| Crystal | Space group | System | Method | V/N [Å³ per atom] | experiment |
|---|---|---|---|---|---|
| cubic InAg2Mg | Fm-3m | - | PET-OMAD-S (machine-learned potential) | 18.3 | - |
| cubic ZnHgAs | F-43m | - | DFT (PBEsol) | 21.9 | - |
| rock-salt BaS | Fm-3m | (001) in-plane biaxial strain of -2% | PBE+D3(BJ) | 31.3 | unstrained BaS (Fm-3m): volume = 32.58 Å³/atom (diffraction) |
| vacancy-ordered double perovskite Rb2SnCl6 | Fm-3m | - | DFT (PBEsol) | 28.3 | volume = 28.94 Å³/atom (diffraction) |
| Pt2Si | I4/mmm | at 4 GPa | DFT (r2SCAN) | 15.2 | Pt2Si (I4/mmm) at ambient pressure: volume = 15.49 Å³/atom (diffraction) |
| NaTl-type CdLi | - | - | PET-OMAD-S (machine-learned potential) | 18.0 | - |
| tetragonal Ga2AsN | P-4m2 | - | DFT (PBEsol) | 16.4 | - |
| B2 RhAl | Pm-3m | at 1.5 GPa | DFT (r2SCAN) | 13.1 | - |
| fcc Pt | - | (001) in-plane biaxial strain of -1.2% | EAM (force field) | 15.0 | unstrained Pt (Fm-3m): volume = 15.09 Å³/atom (diffraction) |
| orthorhombic ordered W0.5Mo0.5 | Cmmm | - | DFT (PBEsol) | 15.5 | - |
| tetragonal ordered Zr0.5Hf0.5C | P4/mmm | - | DFT (r2SCAN) | 12.8 | - |
| α-MoB2 | P6/mmm | at a pressure of 15 GPa | DFT-LDA | 8.1 | MoB2 (P6/mmm) at ambient pressure: volume = 8.27 Å³/atom (diffraction) |